Calculated properties

Cl$_{6}$Rb$_{3}$Ti (space group C2/c, No. 15)
functional: HSE06
computed least direct gap: 2.86 eV

LiMg$_{2}$N$_{4}$Re (space group Pmn2$_{1}$, No. 31)
functional: HSE06
computed least direct gap: 4.02 eV
computed band gap with spin-orbit coupling: 3.94 eV
computed least direct gap with spin-orbit coupling: 3.96 eV

VPO4 (space group P63mc)
functional: HSE06
computed least direct gap: 3.69 eV

AsCaCs (space group P4/nmm, No. 129)
functional: HSE06
computed least direct gap: 2.52 eV
computed band gap with spin-orbit coupling: 2.27 eV

U3O8 (space group Ama2)
functional: HSE06
computed least direct gap: 2.88 eV

Au$_{2}$GaNiO$_{6}$ (space group C2/c, No. 15)
functional: HSE06
computed least direct gap: 2.22 eV
computed band gap with spin-orbit coupling: 2.17 eV

PbCl2-type S$_{2}$Th (space group Pnma, No. 62)
functional: HSE06
computed least direct gap: 1.84 eV
computed band gap with spin-orbit coupling: 1.75 eV
computed least direct gap with spin-orbit coupling: 1.75 eV

SrPbGeO5 (space group C2/c)
functional: HSE06
computed least direct gap: 3.11 eV
computed band gap with spin-orbit coupling: 2.83 eV
computed least direct gap with spin-orbit coupling: 3.13 eV

CeAlCO (space group R-3m)
functional: HSE06
computed least direct gap: 0.61 eV

layered perovskite Ca$_{3}$O$_{7}$Ti$_{2}$
functional: GW (G₀W₀@r²SCAN)
computed least direct gap: 4.52 eV
quasiparticle weight at valence top: 0.74
quasiparticle weight at conduction bottom: 0.75
observed: band gap = 3.94 eV (single crystal, 300 K, optical absorption)

C$_{2}$H$_{8}$N$_{2}$O$_{7}$V$_{2}$Zn$_{2}$ (space group P2$_{1}$, No. 4)
functional: HSE06
computed least direct gap: 4.72 eV
computed band gap with spin-orbit coupling: 4.67 eV

S$_{19}$Tm$_{10}$ (space group P4$_{2}$/n, No. 86)
functional: r2SCAN
remark: 4f levels left out
computed least direct gap: 0.82 eV

Bi$_{2}$MgO$_{6}$Rh (space group P2$_{1}$/c, No. 14)
functional: HSE06
computed least direct gap: 0.69 eV

Na4AgF5 (space group Immm)
functional: r2SCAN
computed least direct gap: 3.06 eV

H$_{3}$KO$_{6}$P$_{2}$ (space group P2$_{1}$/c, No. 14)
functional: HSE06
computed least direct gap: 7.38 eV
computed band gap with spin-orbit coupling: 7.36 eV

CsRuV2O8 (space group C2/m)
functional: HSE06
computed least direct gap: 2.22 eV

C6H12CuN6O10 (space group P-1)
functional: HSE06
computed least direct gap: 4.09 eV

C8H14F3PS (space group P-1)
functional: HSE06
computed least direct gap: 5.28 eV
computed band gap with spin-orbit coupling: 5.24 eV

Cu$_{2}$FO$_{2}$ (space group I4/mmm, No. 139)
functional: HSE06
computed least direct gap: 0.20 eV

AsIrO$_{6}$Zn (space group P$\bar{3}$1c, No. 163)
functional: HSE06
computed least direct gap: 0.32 eV

Ba4BiSbO (space group Cmcm)
functional: HSE06
computed least direct gap: 1.10 eV
computed band gap with spin-orbit coupling: 0.66 eV
computed least direct gap with spin-orbit coupling: 0.66 eV

Cr$_{2}$Li$_{6}$O$_{7}$ (space group P$\bar{1}$, No. 2)
functional: HSE06
computed least direct gap: 2.78 eV

Na$_{3}$PrTb$_{2}$Te$_{6}$ (space group C2/m, No. 12)
functional: HSE06
remark: 4f levels left out
computed least direct gap: 2.34 eV
computed band gap with spin-orbit coupling: 1.43 eV
computed least direct gap with spin-orbit coupling: 2.21 eV

NaNi2Mo2O10H3 (space group C2/m)
functional: HSE06
computed least direct gap: 4.44 eV